Computed values

Ga2 Mg2 Sr1 in I4/mmm, No. 139
functional: PBEsol
net magnetization: 0.0 μB per atom

NiAs-type BeTe
functional: r2SCAN
D$_{calc}$: 5.84 g/cm^3
E$_{hull}$ (compound itself excluded from the hull): 568 meV atom⁻¹
E$_{coh}$: 2.93 eV atom⁻¹
Fermi-level density of states: 0.11 per eV per atom
measured: BeTe (F-43m): density = 5.09 g/cm³, cohesive energy = 661 kJ/mol (heats of formation)

Ag1 I2 Tl1 in I4/mcm, No. 140
functional: HSE06
calculated E$_{g}$: 2.0 eV

Ba2 N1 O3 Ta1 in I4mm, No. 107
functional: r2SCAN+rVV10
heat of formation: -2.7 eV atom⁻¹

MoSe2 in P63/mmc
functional: phonons at Γ and the response to a field (r2SCAN+rVV10)
static dielectric constant used in AMSET: 13.2
effective polar optical phonon energy ħω_po: 38 meV

Fe1 La2 O6 V1 in P2$_{1}$/c, No. 14
functional: r2SCAN+U
volume per atom: 12 A^3/atom

Ga2 Mg1 Zr1 in P4/mmm, No. 123
functional: PBEsol
net magnetization: 0.0 μB per atom

In1 N3 Ti4 in R$\bar{3}$m, No. 166
functional: r2SCAN
remark: the magnetic order is undecided
site magnetic moment (max.): 0.17 Bohr magnetons
saturation magnetisation μ_0M_s: 0.03 T
magnitude of the spin polarisation of the Fermi-level density of states: 14 %
energy of the lowest non-ferromagnetic order relative to the ferromagnetic state: 0.0 meV per magnetic atom

Ga3 La12 Pd1 in Im$\bar{3}$m, No. 229
functional: r2SCAN
heat of formation: -0.3 eV atom⁻¹

A15 Nb3Sn in Pm-3n
functional: linear response in r2SCAN
electron-phonon mass enhancement parameter λ at the r2SCAN level: 2.94
measured: electron–phonon coupling constant = 1.7 (inversion assumes constant electronic density of states, tunnelling inversion)

CaZr(BO3)2 in R-3c
functional: r2SCAN+rVV10
net magnetization: 0.0 μB per atom

Ba2 O4 Rh1 in I4/mmm, No. 139
functional: r2SCAN
smallest eigenvalue of the plasma frequency tensor: 0.26 eV
planar-surface α$_{s}$: 73 %
visible light transmittance of a film 200 nm thick: 3 %

Si1 Sr1 Zn1 in P6$_{3}$/mmc, No. 194
functional: r2SCAN
ħω_p (minimum over directions): 0.93 eV
max. eigenvalue of the ω$_{p}$ tensor: 2.04 eV
rms Fermi velocity: 3.96 10⁵ m/s
ρλ: 73.8 10⁻¹⁶ Ω m²
resistivity–mean free path product along the most favorable axis: 56.9 10⁻¹⁶ Ω m²
product of bulk resistivity and mean free path along the least favourable axis: 182.6 10⁻¹⁶ Ω m²

Cs3AgGe4 in P-4m2
functional: r2SCAN
heat of formation: -0.2 eV atom⁻¹

Be4 Re1 Si1 in F$\bar{4}$3m, No. 216
functional: r2SCAN
volume per atom: 9 A^3/atom

As1 Cu1 Se4 Zn1 in I$\bar{4}$, No. 82
functional: an independent-particle absorption spectrum (r2SCAN+rVV10, shifted to HSE06's gap)
maximum theoretical power conversion efficiency (PCE) of a solar absorber layer 100 nm thick: 23.3 %
Δn(589 nm): 0.154
index of refraction n for 589 nm light: 3.08
calculated energy of the absorption threshold above the fundamental gap: 0.11 eV

H5 Lu1 Ru1 Sr1 in Imm2, No. 44
functional: r2SCAN
volume per atom: 12 A^3/atom

ordered W$_{0.5}$Mo$_{0.5}$SeS in P$\bar{6}$m2, No. 187
functional: HSE06
calculated E$_{g}$: 0.9 eV
measured: W0.5Mo0.5SeS (alloy, P63/mmc): optical gap = 1.74 eV (nanostructure, UV-Vis absorbance)

scheelite-type BaWO4 in I41/a, temperature: 300
functional: Boltzmann equation in PET-MAD, on a structure that the potential relaxed and DFT didn't
average phonon thermal conductivity at 300 K from Boltzmann transport with an ML potential: 2.43 W/m·K
highest principal lattice thermal conductivity at 300 K from the Peierls–Boltzmann equation with a machine-learned force field: 2.66 W/m·K
lattice contribution to the thermal conductivity at 300 K, minimized over direction (Boltzmann equation, ML interatomic potential): 1.97 W/m·K
κ$_{ph}$ anisotropy ratio (max/min, 300 K, MLFF + BTE): 1.35
MLIP-BTE average κ$_{lat}$ at 300 K with no isotope scattering: 2.44 W/m·K
average phonon linewidth-to-frequency ratio at 300 K from the Boltzmann transport equation with a machine-learned interatomic potential: 2.7 %
measured: thermal conductivity = 3 W/(m K) (tetragonal)

L21 LuAu$_{2}$In
functional: PBEsol
resistivity of a square wire of width 8 nm at 300 K: 27.3 μΩ cm

Y2AlSi2 in Immm
functional: r2SCAN
heat of formation: -0.8 eV atom⁻¹

Ba2 S3 Zn1 in Pnma, No. 62
functional: r2SCAN
volume per atom: 27 A^3/atom
measured: volume = 26.74 Å³/atom (diffraction)

B1 Be1 Pa1 W1 in P2$_{1}$2$_{1}$2$_{1}$, No. 19
functional: r2SCAN
rms Fermi velocity: 1.78 10⁵ m/s

Ca1 N2 Ta1 in P6$_{3}$/mmc, No. 194
functional: r2SCAN+rVV10
heat of formation: -1.4 eV atom⁻¹
measured: Ca1 N2 Ta1 (R-3m): formation enthalpy = -643.7 kJ/mol (powder, high-temperature oxide melt drop solution calorimetry)